[vdW-DF2] MoS3TeW [Pmn2_1] (remark: doubtful: it includes the strain energy of another functional's geometry): E_f = -0.53 eV/atom
[rev-vdW-DF2] graphite (C) [P63/mmc], sheet, 4 layers: energy of cleavage = 0.39 J m-2
[PET-OMat-S (machine-learned potential)] Co3RhRu2 [P3m1]: compression modulus = 203 GPa
[PBE+D3(BJ)] I8MgPb3 [P2/m], 2D sheet, 2-layer: E_vac − E_VBM = 6.09 eV
[rVV10] FeNiI4 [P21/m]: volume = 30.8 Å3/atom
[GGA-PBE] Ge3Si5 [Cmm2], Ga substituting for Si (site 2 of 3), 2.5% Ga: unit-cell edge length a = 7.877 Å, b-axis length = 7.902 Å, c = 5.587 Å, ⟨d_NN⟩ (dopant site, 4-fold coordination) = 2.445 Å, volume change per atom = 0.308 %
[CHGNet 0.3.0 (machine-learned potential)] MgCdO2 [P4/mmm]: θ_D from elastic constants = 421.6 K
[r²SCAN] Ga3InN4 [Pm], Si_Ga defect (site 3 of 3), dopant: Si, 8.33%: calculated largest eigenvalue gap in the neighborhood of the Fermi level = 1.387 eV, calculated highest occupied to lowest unoccupied eigenvalue gap = 0.000 eV [measured: Ga3InN4 (alloy, P63mc): band gap = 2.55 eV (film, 105 nm, 295 K, optical transmission)]